Compound & Symmetry & Method & V/N [Å3/atom] & experiment \\
\hline
monoclinic KLi₂Ag₃O₆ & C2/m & MACE-MPA-0 (machine-learned potential) & 14 & - \\
C15 TaCo₂ & Fd3̄m & r2SCAN meta-GGA & 13 & volume = 12.59 Å³/atom (diffraction) \\